Calculations on Au4InSb in F-43m (at 8 GPa) with RPBE yield a volume of 20.3 Å³/atom.
With PET-MAD-S 1.6 (machine-learned potential), we obtain for CdHgZn2Te4 in Cm a volume of 31.8 Å³/atom.
With MACE-MPA-0 (machine-learned potential), we obtain for ordered Mg0.5Zn0.5O in P3m1 a volume of 12.3 Å³/atom.
With PBEsol, we obtain for YSc3InN5 in R3m a volume of 12.1 Å³/atom.
With MACE-MPA-0 (machine-learned potential), we obtain for AlB2-type HfB2 (uniaxial strain ε = +0.8% along [0001]) a volume of 10.0 Å³/atom. Measurements on unstrained HfB2 (P6/mmm) find a volume of 9.90 Å³/atom (diffraction).
With PBEsol, we obtain for In2Ga2As3Sb in R3m (uniaxial strain ε = -0.75% along [0001]) a volume of 26.8 Å³/atom.
Calculations on TaHfN2 in P3m1 with PBEsol yield a volume of 13.6 Å³/atom.
Calculations on layered perovskite Sr2RuO4 in I4/mmm (+3% biaxial strain in the (100) plane) with PBE yield a volume of 14.4 Å³/atom. Measurements on unstrained Sr2RuO4 (I4/mmm) find a volume of 13.60 Å³/atom (diffraction).
With PBEsol, we obtain for TaZrC2 in P4/nmm a volume of 11.8 Å³/atom.
Calculations on SnO2 in Fd-3m with r2SCAN yield a volume of 28.4 Å³/atom. In experiments on SnO2 (P42/mnm), the volume is 11.92 Å³/atom (diffraction).
With GFN1-xTB (tight binding), we obtain for hcp Cu a volume of 14.0 Å³/atom. In the lab, Cu (Fm-3m) shows a volume of 11.83 Å³/atom (diffraction).
With r2SCAN, we obtain for Li2AuGa in F-43m (at 15 GPa) a volume of 12.6 Å³/atom. Experiment gives Li2AuGa (F-43m) at ambient pressure a volume of 14.81 Å³/atom (diffraction).
Calculations on Nb2O5 in I4/mmm with PBE yield a volume of 19.3 Å³/atom. In experiments on Nb2O5 (C2/c), the volume is 11.91 Å³/atom (diffraction).
With PBEsol, we obtain for PdPb2Zn in Pmm2 a volume of 22.5 Å³/atom.
Calculations on Ge2Sb2SeTe4 in Cm (under biaxial strain of -1.5% in the (010) plane) with PBEsol yield a volume of 28.3 Å³/atom.
With PBE, we obtain for body-centered cubic Ag a volume of 18.0 Å³/atom. In the lab, Ag (Fm-3m) shows a volume of 17.05 Å³/atom (293 K, diffraction).
With Buckingham (force field), we obtain for TiO2 in P3_121 (uniaxial strain ε = +0.8% along [1-100]) a volume of 21.4 Å³/atom. Measurements on unstrained TiO2 (P42/mnm) find a volume of 10.41 Å³/atom (diffraction).
With PBEsol, we obtain for SnGeTi2O8 in Pmmm (uniaxial strain ε = +0.8% along [001]) a volume of 10.7 Å³/atom.
Calculations on anatase HfO2 in I41/amd (+1% biaxial strain in the (001) plane) with MACE-MPA-0+D3(BJ) (machine-learned potential) yield a volume of 14.2 Å³/atom. In experiments on unstrained HfO2 (P21/c), the volume is 11.53 Å³/atom (diffraction).
With PBE, we obtain for TaVN2 in P-6 (uniaxial strain ε = +0.75% along [0001]) a volume of 10.5 Å³/atom.
With PBE, we obtain for Sn3Te2 in P2_1/m a volume of 33.2 Å³/atom.
With PBE+D3(BJ), we obtain for ordered In0.75Ga0.25S in P3m1 a volume of 25.0 Å³/atom.
Calculations on monoclinic WO3 in P2_1/c (under biaxial strain of +2% in the (001) plane) with PBEsol yield a volume of 13.9 Å³/atom. Measurements on unstrained WO3 (P21/c) find a volume of 13.24 Å³/atom (diffraction).
With PBE, we obtain for fcc Ru a volume of 13.8 Å³/atom. When Ru (P63/mmc) is measured, the volume is 13.55 Å³/atom (diffraction).
Calculations on AsI3 in R-3 (uniaxial strain ε = +2% along [1-100]) with r²SCAN+D3(BJ) yield a volume of 39.2 Å³/atom. Experimentally, unstrained AsI3 (R-3) has a volume of 40.19 Å³/atom (diffraction).
With rev-vdW-DF2, we obtain for Ti2ZrS3Se3 in P3m1 (uniaxial strain ε = +1.5% along [1-100]) a volume of 21.3 Å³/atom.
With PBE, we obtain for Ta2CS in R-3m a volume of 13.8 Å³/atom.
With r²SCAN+rVV10, we obtain for TiPtSe2Te2 in Pm a volume of 24.6 Å³/atom.
Calculations on alpha-Ga2O3 in R-3c (under biaxial strain of -0.5% in the (11-20) plane) with GFN1-xTB (tight binding) yield a volume of 10.4 Å³/atom. As measured, unstrained Ga2O3 (C2/m) has a volume of 10.44 Å³/atom (273 K, diffraction).
Calculations on Ba3Sn2 in P4_32_12 (uniaxial strain ε = -1% along [001]) with r2SCAN yield a volume of 39.9 Å³/atom.
Calculations on rhombohedral KNbO3 with LDA yield a volume of 12.5 Å³/atom. In experiments on KNbO3 (P4mm), the volume is 12.98 Å³/atom (diffraction).
With MACE-MPA-0 (machine-learned potential), we obtain for ferroelectric LiTaO3 (space group Cc before optimization) a volume of 10.9 Å³/atom. In experiments on it, the volume is 10.56 Å³/atom (diffraction).